Simulation summary

- Zr3TaC2N2 (space group R-3m, No. 166): SCAN+rVV10 ΔH_f -1.49 eV per atom
- BeMg2O3 (space group Imm2, No. 44): PET-OMat-S (machine-learned potential) compression modulus 133 GPa
- Mo3Mn3Ir3Si2Ge (space group Imm2, No. 44): r²SCAN (remark: doubtful) mass per unit volume 11.77 g/cc, mean nearest-neighbor separation 2.585 Å, unit cell dimension a 4.254 Å, b-axis length 12.76 Å, c-axis lattice parameter 6.022 Å, average nearest-neighbor distance around Si (CN = 8) 2.594 Å
- SrS (strontium monosulfide) (space group R3m, No. 160): r²SCAN volume per atom 27.8 Å^3/atom [experiment: SrS (Fm-3m): volume = 27.26 Å³/atom (diffraction)]